First-principles data

Calculations on Mg2NiCu3 in R-3m with optB88-vdW yield a mean atomic volume of 14.0 A^3/atom. With r²SCAN+rVV10, we obtain for W2MoTe6 in C2/m a formation energy per atom of -0.06 eV/atom. Calculations on Cu2CdGeSe4 in Fmm2 with PBEsol yield a mean atomic volume of 22.7 A^3/atom. Calculations on Cs3SbBr6 in Fm-3m with PBEsol yield a mean atomic volume of 45.0 A^3/atom. Calculations on Bi3Se4 in R-3m (+2% uniaxial strain along [0001]) with GFN1-xTB (tight binding) (remark: doubtful: it relaxed to a cell whose proportions differ from the given one's by over 8%) yield a mean atomic volume of 26.1 A^3/atom. Experimentally, unstrained Bi3Se4 (R-3m) has a volume of 29.67 Å³/atom (diffraction). With PBEsol, we obtain for Zr2RuPt3Si4 in P-4m2 (at 15 GPa) a mean atomic volume of 14.8 A^3/atom. Calculations on KBaGeO3F in P-6m2 with SevenNet-0 (machine-learned potential) (remark: without LO-TO splitting) yield a highest-frequency Γ mode without LO–TO splitting of 768 cm^-1. Calculations on ZrMnPd6 in P4/mmm (on the lattice of TaMnPd6) with PBEsol yield a bulk modulus B0 of 210 GPa. Calculations on Mg3Zn3S2Se4 in P3m1 with LDA yield a formation energy per atom of -1.04 eV/atom. Calculations on MnI3 in P63/mcm (spins up-down-up-down) with rev-vdW-DF2+SOC yield a maximum site-projected spin moment of 3.691 Bohr magnetons, a largest absolute orbital contribution to an atom's magnetic moment of 0.110 Bohr magnetons and an energy relative to the ferromagnetically initialized state of -5.367 meV per Mn atom. With HSE06, we obtain for La4GeAsTe2 in P2/m (+0.5% biaxial strain in the (010) plane) a computed VBM–CBM gap of 0.00 eV. With MACE-MPA-0 (machine-learned potential), we obtain for Hf2CrZn in P4/mmm an elastic tensor component C44 of 58.82 GPa, a Poisson's ratio (Hill) of 0.296, a longitudinal sound speed in the polycrystalline material of 3.900 km s⁻¹, a polycrystalline transverse sound velocity of 2.099 km s⁻¹ and a θD from elastic constants of 268.4 K.